DFT results

r²SCAN+rVV10 predicts that AgAl3As2Te2 (P-4m2) has a shear modulus μ of 25 GPa and a Young's modulus of 66 GPa.

DFT (r2SCAN) predicts that Ca2PN3 (Cmce) has a total magnetic moment per atom of 0.00 Bohr magnetons per atom.

DFT (r2SCAN) gives ordered Ge0.75Si0.25O2 (P3221) a total magnetic moment per atom of 0.00 Bohr magnetons per atom.

DFT (r2SCAN) predicts that the (101) NaCaPt2Ge surface (C2) has a surface energy per unit area of 0.93 J/m^2.

DFT (r2SCAN) gives SrHo2Al2O7 (I4/mmm) a formation energy of -3.58 eV atom⁻¹.

a search for hops corrected in HSE06 (with a learned potential, which alone relaxed some or all structures) gives Bi2SnSe4 (R-3m) (ion: Sn, by: vacancy, directions: 1) an activation energy for tin migration by the vacancy mechanism along the most favourable path, calculated with HSE06 of 1.63 eV.

DFT (r2SCAN) gives URhGa (P-62m) a formation energy of -0.69 eV atom⁻¹.

r²SCAN+U predicts that Ca8La8Mn7Fe8HfO48 (P1) has a maximum local magnetic moment of 3.92 μB, a magnetization of 0.77 T and an energetic preference for ferromagnetism over the lowest-lying alternative ordering of 6 meV per magnetic atom.

r²SCAN+rVV10 gives Cd3BeS4 (Pmn21) a V/N of 21.8 Å^3/atom.

DFT (r2SCAN) predicts that cadmium diarsenide (CdAs2) (I4122) has a V/N of 25.4 Å^3/atom.

hybrid DFT (HSE06) predicts that Ga2GeS (I-42d) has a calculated energy band gap of 1.47 eV.

DFT (r2SCAN) predicts that the (201) SrCaGe surface (P4/nmm) has a surface energy per unit area of 0.58 J/m^2.

DFT (r2SCAN) gives a (100)-oriented surface of calcium dodecaboride (CaB12) (Fm-3m) a surface energy per unit area of 2.41 J/m^2.

DFT (r2SCAN) predicts that Ba2InSbO6 (Fm-3m) has a calculated energy band gap of 1.66 eV.

DFT (r2SCAN) predicts that the (001) TaFePt2 surface (I4/mmm) has a work function φ of 4.42 eV.

DD-RSH-CAM with spin-orbit coupling gives K2ZnSe2 (Ibam) a calculated energy band gap of 4.16 eV. In the lab, it shows a band gap of 3.4 eV (powder, diffuse reflectance).